crystal & symmetry & system & functional & mean atomic volume [Å^3/atom] & measured \\
\hline
Ti₂RuAl & Fm-3m, No. 225 & - & r2SCAN & 15 & - \\
Cs₂TlRhF₆ & Fm-3m, No. 225 & - & r²SCAN+rVV10 & 19 & - \\
cubic aluminum fluoride & - & nonmagnetic calculation & PBE & 12 & AlF3 (R-3c): volume = 10.92 Å³/atom (diffraction) \\
europium(II) sulfate & P2₁/m, No. 11 & - & r²SCAN+rVV10 & 13 & - \\
PtGeI6 & R-3 & - & r²SCAN+D4 & 39 & - \\
Cd3Mn2O5 & R-3m & - & r²SCAN+U & 12 & - \\
tetragonal cesium superoxide & I4/mmm, No. 139 & - & r2SCAN & 23 & volume = 24.55 Å³/atom (diffraction) \\
potassium aluminum molybdate & P-3m1, No. 164 & - & HSE06 & 16 & - \\
γ-manganese dioxide & C2/m, No. 12 & - & PBE & 10 & volume = 9.73 Å³/atom (diffraction) \\
TaSn₂ & Fddd, No. 70 & - & r2SCAN & 22 & volume = 22.04 Å³/atom (diffraction) \\
sodium iron trifluoride & Cmcm, No. 63 & - & r²SCAN+rVV10 & 11 & volume = 11.95 Å³/atom (300 K, diffraction) \\
4H-cadmium bromide & - & - & r²SCAN+D4 & 29 & - \\
LaCoZn₂ & Cmcm, No. 63 & - & PBE & 19 & - \\
hexagonal lanthanum oxide & P-3m1, No. 164 & - & r2SCAN & 16 & La2O3 (Ia-3): volume = 18.62 Å³/atom (diffraction) \\
SiOBr₂ & I-4, No. 82 & - & r2SCAN & 31 & - \\
CoF3 & Immm & - & r²SCAN+U & 13 & CoF3 (R-3c): volume = 12.09 Å³/atom (diffraction) \\
VWB2 & Amm2 & - & PBE & 10 & - \\
Mn₅F₁₂ & P312, No. 149 & - & r²SCAN+U & 13 & - \\
Ta₃NbCoOs₃ & R-3m, No. 166 & - & r2SCAN & 16 & - \\
YTiB₄ & Pbam, No. 55 & - & r2SCAN & 11 & - \\
Ra₂NdBiO₆ & I4/m, No. 87 & - & r2SCAN & 17 & - \\
HgB₂O₃F₂ & Cmc2₁, No. 36 & - & r²SCAN+rVV10 & 10 & - \\
NaVTcO5 & C2/c & - & r2SCAN & 13 & - \\
AgFeCl5 & P-1 & - & r²SCAN+rVV10 & 26 & - \\
Sc2Pb & I4/mmm & - & r2SCAN & 25 & - \\
ordered Te₃BrCl & P-1, No. 2 & - & r²SCAN+rVV10 & 32 & - \\
VMn₂ & I4/mmm, No. 139 & - & PBE & 12 & - \\
K2PtAs2 & Cmmm & - & PBE & 29 & - \\
BaZn & Pm-3m, No. 221 & - & r2SCAN & 34 & - \\
ReIr₃ & Pm-3m, No. 221 & - & PBE & 15 & - \\
BiAsO4 & I41/a & - & PBE & 13 & volume = 12.58 Å³/atom (diffraction) \\
Na4CoS4 & P-421c & - & r2SCAN & 22 & - \\